As measured, Ag7PbP3S12 (P21/c) has a volume of 21.37 Å³/atom (293 K, diffraction). According to vdW-DF2, Ag7PbP3S12 (P21/c) (remark: it relaxed far from the starting structure) has an average volume per atom of 24.9 Å3/atom.

As measured, NiSO4 (Cmcm) has a volume of 10.68 Å³/atom (diffraction). At the DFT (r2SCAN) level, NiSO4 (#63) shows an average volume per atom of 10.6 Å3/atom.

At the r²SCAN-L level, PtPr (#62) shows an average volume per atom of 24.9 Å3/atom.

When V2MnO4 (Fd-3m) is measured, the volume is 11.04 Å³/atom (diffraction). According to r²SCANh, V2MnO4 (#227) has an average volume per atom of 10.9 Å3/atom.